DFT results

Within GGA-PBEsol, Sr2HgCrS4 (space group P4/mmm) (+1.5% shear strain between [001] and [100]) is found to have a ⟨d_NN⟩ of 2.479 Å, a minimum first-shell coordination distance d_min of Cr of 2.265 Å and a longest Cr bond length in the first coordination shell of 2.265 Å.
Pb3SnTi2O9 (space group Pmm2) was studied in r2SCAN meta-GGA (remark: doubtful), where its hole effective mass m_h* harmonically averaged over directions equals 0.579 m₀.
epsilon-FeSi (space group P213) was studied in vdW-DF, where its computed electronic band gap equals 0.17 eV. Measurements on it find a band gap of 0.06 eV (B20 cubic chiral, single crystal, electrical resistivity).
rock-salt barium telluride (-1.5% uniaxial strain along [111]) was studied in PET-OMat-S (machine-learned potential), where its total energy per atom referenced to zero strain equals 0.934 meV per atom and its uniaxial stress (tension positive) equals -0.429 GPa.
Within GGA-PBE, sodium iron arsenide (space group P4/nmm) (-3% biaxial strain in the (001) plane) is found to have a maximum local spin moment of 1.626 μ_B, a total energy per atom referenced to zero strain of 10.02 meV per atom and a half-trace of the in-plane stress tensor (compression negative) of -3.066 GPa. In experiments on NaFeAs (P4/nmm), the ordered moment is 0.1 μB (for Fe, roughly, in the orthorhombic phase that forms on cooling).
wurtzite GaP (space group P63mc) was studied in GGA-PBEsol, where its hole effective mass m_h* harmonically averaged over directions equals 0.259 m₀. In the lab, GaP (F-43m) shows a hole mass of 0.5 m_e (mean value).
lanthanum dititanate (space group Cmc21) (+3% biaxial strain in the (001) plane) was studied in PET-MAD-S 1.6 (machine-learned potential), where its atomic volume equals 13.1 A^3/atom. Measurements on unstrained La2Ti2O7 (P21) find a volume of 12.65 Å³/atom (diffraction).
ReO3-type tungstic oxide was studied in LAK (remark: without LO-TO splitting), where its maximum zone-center phonon frequency (no LO-TO splitting) equals 588 cm^-1.
omega-Nb (space group P6/mmm) was studied in r2SCAN meta-GGA (remark: without LO-TO splitting), where its maximum zone-center phonon frequency (no LO-TO splitting) equals 198 cm^-1.
Within PBE+D3(BJ), Hg3S2Se (space group C2) is found to have a computed electronic band gap of 0.88 eV.
ordered AlP0.8As0.2 (space group Imm2) was studied in optB88-vdW (remark: doubtful: it includes the strain energy of another functional's geometry), where its formation enthalpy equals -0.72 eV/atom.
Within PBE+U, K3FeNi2F9 (space group P63/mmc) is found to have a formation enthalpy of -2.71 eV/atom.
Within GGA-PBE, hafnium orthosilicate (space group F-43m) is found to have a lowest zone-centre optic mode frequency (negative when imaginary) of 51.91 cm^-1 and a direction-averaged optical dielectric constant of 2.233. Experimentally, HfSiO4 (phase not stated) has an electronic permittivity of 3.8.
Within PW91, MnLiF3 (space group P213) (remark: not the ground state) is found to have a maximum local spin moment of 4.465 μ_B.
Within GW (G0W0@PBE), w-boron nitride (+1.5% biaxial strain in the (10-10) plane) is found to have a computed electronic band gap of 6.74 eV. In the lab, unstrained BN (hexagonal (hBN), P63/mmc) shows an optical gap of 5.9 eV (electron energy loss spectroscopy).
Within MACE-MPA-0 (machine-learned potential), NbZr2C3 (space group P-3m1) is found to have an atomic volume of 12.5 A^3/atom.
fcc Ir (space group Fm-3m) was studied in AM05, where its elastic modulus C44 equals 292.8 GPa. As measured, it has a C44 of 262 GPa (fcc).
Within GGA-PBEsol, ordered ZnS0.6Se0.4 (space group R3m) (+4.5% shear strain between [11-20] and [1-100]) is found to have a ⟨d_NN⟩ of 2.348 Å, a minimum first-shell coordination distance d_min of S of 2.315 Å and a longest S bond length in the first coordination shell of 2.362 Å.
Within GGA-PBE, ordered Mg0.25Zn0.75Se (space group Pm-3m) is found to have a polycrystalline P-wave velocity of 4.475 km/s, a polycrystalline transverse sound velocity of 2.454 km/s and a Debye characteristic temperature from elastic data of 301.1 K.
cubic perovskite calcium ruthenium trioxide was studied in GGA-PBE (remark: doubtful), where its N(E) within ~0.2 eV of E_F equals 0.434 states/eV per atom.
Within GGA-PBEsol, Nb2TiHfN4 (space group P2/m) (+2% uniaxial strain along [010]) is found to have a longest Nb bond length in the first coordination shell of 2.237 Å and a mean ε_trans of -0.569 %.
Within GGA-PBE, AlMg (space group P-6m2) is found to have a mass density of 2.193 g/cm³, a ⟨d_NN⟩ of 3.010 Å, a lattice parameter a of 3.023 Å, a c of 4.905 Å and a closest interatomic contact involving aluminum of 3.010 Å.
Within GGA-PBE, Co2CdO3 (space group C2/m) (+1% biaxial strain in the (001) plane) is found to have a total magnetic moment per atom of 0.00 Bohr magnetons per atom.
ordered Sc0.6In0.4N (space group I4/mmm) was studied in DFT-LDA, where its computed electronic band gap equals 0.33 eV.